r²SCAN run on ScNaSe2 in P3m1 finished: density = 4.07 g cm⁻³, cohesion energy = 4.31 eV/atom
PBE run on Ir6Ti2B in Fm-3m finished: ΔHf = -0.70 eV/atom
PBEsol run on Tl3CO3Cl in Cm finished: magnetic moment per atom = 0.00 μB per atom
PBE run on Al2Rh2V in P4mm finished: ΔHf = -0.85 eV/atom
r²SCAN run on IrCaP in I4_1md finished: mean atomic volume = 19.1 Å^3/atom
r²SCAN run on Cd3Pd2Y12 in I4/mmm finished: magnetic moment per atom = 0.09 μB per atom
rev-vdW-DF2 run on CuBr3 in P-1 finished: density = 4.81 g cm⁻³, total DOS at the Fermi energy = 0.353 per eV per atom
r2SCAN+rVV10 run on Fe3Cs7O8 in P1 finished: highest magnetic moment on any atom = 3.55 μ_B, μ0M = 0.14 T, energy of the lowest non-ferromagnetic order relative to the ferromagnetic state = -177 meV per magnetic atom
r2SCAN+D4 run on HgSiH4 in P2_1/m finished: density = 4.22 g cm⁻³, energy above the convex hull of competing phases = 133 meV/atom
r²SCAN run on TiNiGa in P-62m finished: incompressibility = 158 GPa
r2SCAN+rVV10 run on CdNa2S2 in P3_221 finished: calculated E_gap = 2.13 eV
r²SCAN run on Ir3HfB4 in P6_3/m finished: mean atomic volume = 10.9 Å^3/atom [observed: volume = 10.75 Å³/atom (diffraction)]
an optimally tuned hybrid (PBE-based) run on Rb2Te2 in P2/m finished: optimally tuned short-range exact-exchange fraction = 41.1 %, WF spread Ω for the orbital used to tune the hybrid = 2.99 Å²
r2SCAN+U+rVV10 run on CrO2H in R3m finished: mean atomic volume = 8.6 Å^3/atom [observed: volume = 8.67 Å³/atom (diffraction)]
HSE06 run on TaLaRa2O6 in C2/m finished: calculated Eg^dir = 5.03 eV
HSE06+D3 run on Ga2ZnSiSb4 in I-42m finished: ΔHf = -0.07 eV/atom